Q: What does PBE+D3 give for LaGaO3 [Imma] (+0.75% uniaxial strain along [001])?
A: The volume is 12.2 Å³/atom.
In the lab, unstrained LaGaO3 (Pnma) shows a volume of 11.78 Å³/atom (diffraction).

Q: What does PBE+D3(BJ) give for AuGaSSe [P3m1] (remark: doubtful)?
A: The volume is 23.9 Å³/atom.

Task: estimate the PET-OMat-S (machine-learned potential) result for ilmenite-type MnNiO3 [R-3].
Answer: volume 9.9 Å³/atom

Task: estimate the GGA-PBE result for ordered MnZr0.5Ti0.5O3 [R3] (+0.75% biaxial strain in the (0001) plane).
Answer: net spin moment 0.00 μB/atom

Q: What does DFT-LDA give for W2MoN3 [Immm]?
A: The average DOS within approximately ±0.2 eV of the Fermi level is 0.563 states/eV per atom.

Task: estimate the GGA-PBEsol result for ordered Ge0.4Si0.6 [Cm].
Answer: calculated minimum vertical band gap 0.694 eV

Q: What does DFT-LDA give for InScZnO4 [R3m]?
A: The elastic constant C13 is 105.8 GPa, the elastic constant C33 is 243.4 GPa, the elastic constant C44 is 53.68 GPa, the polycrystalline Poisson's ratio ν (Hill average) is 0.351, the polycrystalline longitudinal sound velocity is 6.608 km/s and the polycrystalline shear wave velocity is 3.168 km/s.

Q: What does GGA-PBE give for Sr2ZrSnO6 [I4/m]?
A: The ΔEf is -2.71 eV/atom.

Task: estimate the RPBE result for ordered Ba0.5Ca0.5PdSi [Pmm2].
Answer: average DOS within approximately ±0.2 eV of the Fermi level 0.802 states/eV per atom

Q: What does DFT-LDA give for ordered W0.5Mo0.5PI [Pmc2_1] (+1% uniaxial strain along [001])?
A: The average DOS within approximately ±0.4 eV of the Fermi level is 0.594 states/eV per atom.

Q: What does PBE+D3(BJ) give for CuBiSCl2 [Cmcm] (+2% uniaxial strain along [100])?
A: The strain energy is 0.923 meV per atom and the uniaxial stress σ (positive in tension) is 0.760 GPa.

Q: What does r2SCAN+rVV10 give for Ca2TiSnO6 [I4/m]?
A: The calculated minimum vertical band gap is 3.648 eV.